Simulation summary

* orthorhombic ErMn2Ga2Al8 intermetallic (Cmcm, no. 63): PBE volume 15.9 Å³ per atom
* Ce2YScO6 (P3m1), at 6 GPa: PBEsol volume 13.0 Å³ per atom
* tetragonal lead titanium tin sulfide (PbTi2SnS6) (P4/mmm, no. 123): PBE volume 21.8 Å³ per atom
* tetragonal FeCo3 intermetallic (P4/mmm, no. 123), ε_biax = +1% in the (100) plane: MEAM (force field) volume 11.4 Å³ per atom
* rock-salt scandium nitride: rSCAN volume 11.4 Å³ per atom [measured: volume = 11.39 Å³/atom (diffraction)]
* cubic calcium magnesium iron hydride (CaMgFeH6) (F-43m, no. 216): SevenNet-0 (machine-learned potential) volume 8.6 Å³ per atom
* AgFeO2 (Cmcm): PET-OMat-S (machine-learned potential) volume 12.9 Å³ per atom [measured: AgFeO2 (R-3m): volume = 12.39 Å³/atom (diffraction)]
* Li14Co2O9 (P-3): PBE+U volume 9.3 Å³ per atom
* BaSrTi2O6 (P4/mmm): PBE volume 12.6 Å³ per atom
* orthorhombic TaTiRu2Co2 intermetallic (Imm2, no. 44): r2SCAN volume 13.7 Å³ per atom
* tetragonal lead hafnium zirconium oxide (Pb2HfZrO6) (P4/mmm, no. 123): LDA volume 13.7 Å³ per atom
* trigonal cadmium zinc sulfide (CdZnS2) (P3m1, no. 156), -1% axial strain in the [0001] direction: SevenNet-l3i5+D3(BJ) (machine-learned potential) volume 22.2 Å³ per atom
* tetragonal ZrGeO4 (zirconium germanate) (I-4m2, no. 119): r2SCAN+rVV10 volume 12.4 Å³ per atom [measured: ZrGeO4 (I41/a): volume = 10.41 Å³/atom (diffraction)]
* monoclinic Hf3ZrS7Se (Cm, no. 8), +1.2% axial strain in the [010] direction: PET-OMat-S+D3(BJ) (machine-learned potential) volume 22.1 Å³ per atom
* cubic CoCu2 intermetallic (Fm-3m, no. 225): PBEsol volume 13.2 Å³ per atom
* rock-salt cesium bromide, pressurized to 3 GPa: LDA volume 38.8 Å³ per atom